First-principles data

[AM05] B2 cobalt monoaluminide: atomic volume = 11.2 Å3/atom
[DFT-PBEsol] CdSiP2 (cadmium silicon diphosphide) (I-42d), under biaxial strain of -1.5% in the (001) plane: atomic volume = 20.7 Å3/atom
[r2SCAN+rVV10] Ti2NbV2Fe (C2/m), under biaxial strain of -4.5% in the (100) plane: atomic volume = 14.2 Å3/atom
[DFT-PBEsol] VGaRu2 (P4/mmm): atomic volume = 13.2 Å3/atom
[r2SCAN+rVV10] WCo (Pmma), +1.5% biaxial strain in the (001) plane: atomic volume = 12.9 Å3/atom
[DFT (r2SCAN)] MoTaAlC (P-6m2): atomic volume = 13.8 Å3/atom
[DFT (r2SCAN)] rhombohedral potassium metaniobate, under biaxial strain of -2% in the (0001) plane: atomic volume = 12.6 Å3/atom; vs measured: unstrained KNbO3 (P4mm): volume = 12.98 Å³/atom (diffraction)
[DFT (r2SCAN)] cubic potassium tantalum oxide: atomic volume = 12.8 Å3/atom; vs measured: volume = 12.69 Å³/atom (298 K, diffraction)
[DFT (r2SCAN)] Li2CdIn (F-43m): atomic volume = 19.0 Å3/atom
[SG4] Sc2RuIn (P4/mmm): atomic volume = 18.9 Å3/atom; vs measured: volume = 19.23 Å³/atom (293 K, diffraction)
[vdW-DF2] MnC2N2SeS (Cm) (remark: not the ground state): atomic volume = 20.1 Å3/atom
[DFT-PBEsol] Zn4SSe2Te (Cm): atomic volume = 22.8 Å3/atom
[r2SCAN+D3(BJ)-ATM] In5As4Sb (Imm2): atomic volume = 29.4 Å3/atom
[DFT (LDA)] hcp platinum (P6_3/mmc): atomic volume = 14.9 Å3/atom; vs measured: Pt (Fm-3m): volume = 15.09 Å³/atom (diffraction)
[rMS-RPBEl] LiTaRuSn (F-43m): atomic volume = 15.6 Å3/atom
[hybrid DFT (HSE06)] Na2CdSiSeTe3 (Cm): atomic volume = 31.4 Å3/atom
[PET-OMAD-S (machine-learned potential)] A15 Mo3Ir: atomic volume = 15.1 Å3/atom
[MS-PBEl] zinc-blende ZnS (F-43m), under biaxial strain of +1% in the (111) plane: atomic volume = 20.5 Å3/atom; vs measured: unstrained ZnS (F-43m): volume = 19.84 Å³/atom (diffraction)
[DFT-PBEsol] CaAgMgSi2 (I-4m2): atomic volume = 19.4 Å3/atom
[HSEsol] YIrAl (P-62m): atomic volume = 18.6 Å3/atom
[PET-MAD-S 1.6 (machine-learned potential)] CdGa2SnAs4 (I-42m): atomic volume = 25.5 Å3/atom
[GFN1-xTB (tight binding)] Ga2Al5As5Bi2 (R3m): atomic volume = 25.7 Å3/atom
[optB86b-vdW] RbCsAg3AuSb2 (Cm): atomic volume = 37.0 Å3/atom
[MACE-MPA-0 (machine-learned potential)] SiGe9 (I-4m2): atomic volume = 23.0 Å3/atom
[DFT (r2SCAN)] β-gallia, under 15 GPa: atomic volume = 9.8 Å3/atom; vs measured: Ga2O3 (C2/m) at ambient pressure: volume = 10.44 Å³/atom (273 K, diffraction)
[DFT-PBEsol] W3Mo (Pm-3n): atomic volume = 15.9 Å3/atom
[DFT (LDA)] Sc2SnP (R-3m): atomic volume = 20.3 Å3/atom
[DFT (LDA)] SnPtS3Te (P3m1) (remark: doubtful: it relaxed to a cell whose proportions differ from the given one's by over 8%): atomic volume = 20.8 Å3/atom
[hybrid DFT (HSE06)] CoAlRuCu (I4/mmm): atomic volume = 12.8 Å3/atom
[DFT (r2SCAN)] PbZn2SeTe2 (Cm): atomic volume = 31.2 Å3/atom
[DFT (LDA)] AgLa2Y (P4/mmm): atomic volume = 28.1 Å3/atom
[SevenNet-0 (machine-learned potential)] Cu3SbTeS3 (R3m): atomic volume = 21.9 Å3/atom